Compound	Symmetry	Case	measured	Theory	Remark	Result
AgW	Pm-3m, #221	at 4 GPa	-	MACE-MPA-0 (machine-learned potential)	-	volume 16.4 Å3/atom
YAP (AlYO₃)	-	-	-	HSE06@PBE	doubtful: the k-points may have missed a band edge, or a crossing of bands	calculated energy gap 7.70 eV
AlGaIn₂O₆	R3, #146	-	-	MACE-MPA-0 (machine-learned potential)	-	volume 11.2 Å3/atom
ScMg₄RbAs₄	P2/m, #10	-	-	GGA-PBEsol	-	lattice parameter a 7.056 Å; b-axis length 4.324 Å; lattice parameter c 7.647 Å; calculated density 3.754 g/cm³; ⟨d_NN⟩ 2.686 Å; conventional unit-cell parameter β 90.57 °
ZnF2	P3121	-	ZnF2 (P42/mnm): volume 11.56 Å³/atom (diffraction)	PET-OMat-S (machine-learned potential)	-	volume 18.4 Å3/atom
Nb₂LiNaO₆	R3, #146	at 3 GPa	-	GGA-PBEsol	without LO-TO splitting	top zone-centre optical mode 905 cm^-1
Mg5ZnO6	C2/m	+2% biaxial strain in the (001) plane	-	GGA-PBE	-	E_strain 6.796 meV per atom; direction-averaged in-plane stress σ_ip (positive for tension) 5.627 GPa
RbSbO2	C2/c	on the lattice of CsSbO2	-	GGA-PBEsol	-	CBM effective mass 0.86 m0
GaSb	I-4m2	-	-	PW91	doubtful: it includes the strain energy of another functional's geometry	total energy per atom referenced to the wurtzite (B4) structure 185.6 meV per atom
AlInSc₂O₆	R3, #146	ε_biax = -1% in the (0001) plane	-	HSE06 hybrid DFT	-	calculated energy gap 5.76 eV
rhombohedral graphite (C)	R-3m, #166	R-3m (form 2) before relaxation	-	GFN1-xTB (tight binding)	-	energy difference ΔE with respect to the P63/mmc phase -0.01 meV per atom
zinc-blende GaAs	F-43m	+4.5% shear strain between [110] and [001]	unstrained GaAs (F-43m): highest zone-centre phonon 269 cm⁻¹ (far-infrared ellipsometry)	GGA-PBEsol	without LO-TO splitting	top zone-centre optical mode 268 cm^-1
LaMnSbO	P4/nmm	on the lattice of LaZnSbO	unstrained LaMnSbO (P4/nmm): ordered moment 3.45 μB (for Mn, 1.5 K, neutron powder diffraction)	DFT-LDA	-	density of states N(E) averaged over approximately E_F ± 0.2 eV 0.786 states/eV per atom; spin polarization around the Fermi energy -7.95 %; highest spin magnetic moment among all atomic sites 3.268 Bohr magnetons
Sb₂Te₃	R-3m, #166	at 2 GPa	Sb2Te3 (rhombohedral, R-3m) at ambient pressure: band gap 0.3 eV	r2SCAN+D3(BJ)	-	calculated energy gap 0.00 eV
LaRu2Ge2	I4/mmm	-	-	AM05	-	density of states N(E) averaged over approximately E_F ± 0.2 eV 0.456 states/eV per atom
SnHfZn₂O₆	R3, #146	ε_biax = +1.6% in the (11-20) plane	-	GGA-PBEsol	-	E_strain 4.813 meV per atom; direction-averaged in-plane stress σ_ip (positive for tension) 4.388 GPa